At the r2SCAN+rVV10 level, Sr2MnWO6 in P21/c, no. 14 (remark: not the ground state) shows a maximum site-projected spin moment of 4.287 Bohr magnetons. When it is measured, the ordered moment is 4.54 μB (for Mn, 2.4 K, neutron powder diffraction).
At the HSE06 level, ordered ZnCuSn1.5Si0.5P4 in C2, no. 5 (remark: doubtful: it includes the strain energy of another functional's geometry) shows a mixing energy relative to Zn4Sn3SiP8 and Cu4Sn3SiP8 in the C2 structure of 19.01 meV per atom.